First-principles data

A Na substitutional on Bi (site 2 of 2) in rhombohedral BaBiO3 (space group No. 148) (substituted fraction x = 1/8) was studied in r2SCAN, where its unit cell dimension a equals 6.120 Å, its c lattice constant equals 14.87 Å, its average of the 6 shortest interatomic distances from the doping site equals 2.291 Å and its per-atom volume change ΔV/V_0 equals -3.047 %. Within HSE06, Cs2KI3 (space group No. 164) is found to have a unit cell dimension a of 5.354 Å, a c lattice constant of 13.22 Å, a ρ_calc of 3.470 g cm⁻³, a mean distance to the closest neighbouring atom of 3.760 Å and a minimum interatomic distance of 3.644 Å. P substituting for Ge (site 3 of 7) in Ge7C (space group Pm) (1 in 28) was studied in r2SCAN, where its unit cell dimension a equals 6.250 Å, its cell parameter along the b axis equals 3.833 Å, its c lattice constant equals 6.580 Å, its ⟨d_NN⟩ at the dopant site equals 1.882 Å and its per-atom volume change ΔV/V_0 equals -0.501 %. Within r2SCAN, an As substitutional on P (site 3 of 5) in Mo8P5 (space group No. 6) (substituted fraction x = 1/10) is found to have a unit cell dimension a of 6.559 Å, a cell parameter along the b axis of 3.230 Å, a c lattice constant of 9.411 Å, an average of the 7 shortest interatomic distances from the doping site of 2.549 Å and a per-atom volume change ΔV/V_0 of 1.038 %. A Pt substitutional on Au (next to 4 Al, 1 Au and 5 Mn) in Mn2Au3Al (space group No. 99) (substituted fraction x = 1/12) was studied in r2SCAN, where its unit cell dimension a equals 3.409 Å, its c lattice constant equals 8.446 Å, its average of the 10 shortest interatomic distances from the doping site equals 2.762 Å and its per-atom volume change ΔV/V_0 equals -0.985 %. Ga substituting for Sn (site 1 of 2) in NaLiSn2Br6 (space group R3) (1 in 6) was studied in r2SCAN, where its unit cell dimension a equals 7.444 Å, its c lattice constant equals 20.24 Å, its average of the 6 shortest interatomic distances from the doping site equals 2.964 Å and its per-atom volume change ΔV/V_0 equals -0.252 %. As measured, LaCuO2 (R-3m) has a = 3.833, c = 17.092 Å (delafossite). Within r2SCAN, delafossite LaCuO2 (space group R-3m) is found to have a unit cell dimension a of 3.845 Å and a c lattice constant of 16.95 Å. A Se substitutional on O in hexagonal GeO2 (4.17% Se doping) was studied in HSE06, where its unit cell dimension a equals 5.105 Å, its c lattice constant equals 5.756 Å, its average of the 2 shortest interatomic distances from the doping site equals 2.272 Å and its per-atom volume change ΔV/V_0 equals 4.553 %. Within PBEsol, a (100) surface slab of BaMgIn3 (thickness: approx. 7 Å) is found to have a unit cell dimension a of 4.771 Å, a cell parameter along the b axis of 12.44 Å, a mean distance to the closest neighbouring atom of 3.051 Å and a thickness between the outermost atoms of 5.150 Å. LuYO4 (space group No. 8) was studied in HSE06, where its unit cell dimension a equals 6.779 Å, its cell parameter along the b axis equals 3.642 Å, its c lattice constant equals 6.114 Å, its ρ_calc equals 7.253 g cm⁻³, its mean distance to the closest neighbouring atom equals 1.966 Å and its conventional unit cell angle β equals 95.86 °. Within PBEsol, BaAgAlH6 (space group No. 216) is found to have a unit cell dimension a of 7.666 Å. Experimentally, CaV2O6 (C2/m) has a = 10.063, b = 3.674, c = 7.04 Å (powder, synchrotron X-ray diffraction, on the paper's own axes). Within PBEsol, CaV2O6 (space group No. 12) is found to have a unit cell dimension a of 10.64 Å, a cell parameter along the b axis of 3.614 Å and a c lattice constant of 7.162 Å. Ti substituting for Zr in ZrNb3Fe8 (space group R3m) (1 in 4) was studied in r2SCAN (remark: doubtful), where its unit cell dimension a equals 4.900 Å, its c lattice constant equals 24.03 Å, its average of the 16 shortest interatomic distances from the doping site equals 2.889 Å and its per-atom volume change ΔV/V_0 equals -0.747 %. When Cs2NaBiF6 (Fm-3m) is measured, a = 9.19 Å (diffraction). double perovskite Cs2NaBiF6 was studied in r2SCAN, where its unit cell dimension a equals 9.144 Å. As measured, MnSe (P63mc) has a = 4.12, c = 6.72 Å (diffraction). As measured, MnSe (Fm-3m) has a density of 5.55 g/cm³ (288 K). gamma-MnSe was studied in HSE06 (remark: not the ground state), where its unit cell dimension a equals 4.233 Å, its c lattice constant equals 6.822 Å, its ρ_calc equals 4.200 g cm⁻³, its mean distance to the closest neighbouring atom equals 2.579 Å and its minimum interatomic distance equals 2.579 Å. Fe substituting for Ga (site 1 of 4) in In2Ga4As5Sb (space group Pm) (1 in 8) was studied in r2SCAN, where its unit cell dimension a equals 7.285 Å, its cell parameter along the b axis equals 4.110 Å, its c lattice constant equals 10.19 Å, its average of the 4 shortest interatomic distances from the doping site equals 2.494 Å and its per-atom volume change ΔV/V_0 equals -0.750 %. A (010) surface slab of Al2Si2O7 (approximately 12 Å thick, indexed in the unit cell of the ordered structure) was studied in PBEsol, where its unit cell dimension a equals 4.645 Å, its cell parameter along the b axis equals 5.838 Å, its mean distance to the closest neighbouring atom equals 1.673 Å and its thickness between the outermost atoms equals 11.04 Å. Within r2SCAN, CdZn7S7Se (space group No. 156) is found to have a unit cell dimension a of 3.860 Å and a c lattice constant of 25.52 Å. An Al substitutional on vanadium in L12 VPt3 (substituted fraction x = 1/8) was studied in r2SCAN, where its unit cell dimension a equals 3.899 Å, its average of the 12 shortest interatomic distances from the doping site equals 2.766 Å and its per-atom volume change ΔV/V_0 equals -0.152 %. RuInO4 (space group No. 13) was studied in HSE06 (remark: not the ground state), where its unit cell dimension a equals 4.708 Å, its cell parameter along the b axis equals 5.728 Å, its c lattice constant equals 5.150 Å, its ρ_calc equals 6.702 g cm⁻³, its mean distance to the closest neighbouring atom equals 1.941 Å and its conventional unit cell angle β equals 92.83 °. Zr10Ti2PdIn3 (space group No. 99) (pair arrangement: intermediate) was studied in r2SCAN, where its unit cell dimension a equals 4.422 Å, its c lattice constant equals 17.30 Å and its d_min(Ti–Ti) equals 4.118 Å. Zr3NbN3 (space group No. 63) was studied in r2SCAN, where its unit cell dimension a equals 8.806 Å, its cell parameter along the b axis equals 9.123 Å, its c lattice constant equals 4.632 Å, its ρ_calc equals 7.293 g cm⁻³, its mean distance to the closest neighbouring atom equals 2.197 Å and its minimum interatomic distance equals 2.135 Å. Within r2SCAN, a Ru substitutional on Ir in Mn2IrRhCo2Al2 (space group No. 115) (substituted fraction x = 1/4) is found to have a unit cell dimension a of 4.149 Å, a c lattice constant of 5.860 Å, an average of the 8 shortest interatomic distances from the doping site of 2.533 Å and a per-atom volume change ΔV/V_0 of -0.266 %. Ba2SeTe (space group R-3m) was studied in r2SCAN, where its unit cell dimension a equals 4.840 Å and its c lattice constant equals 23.80 Å.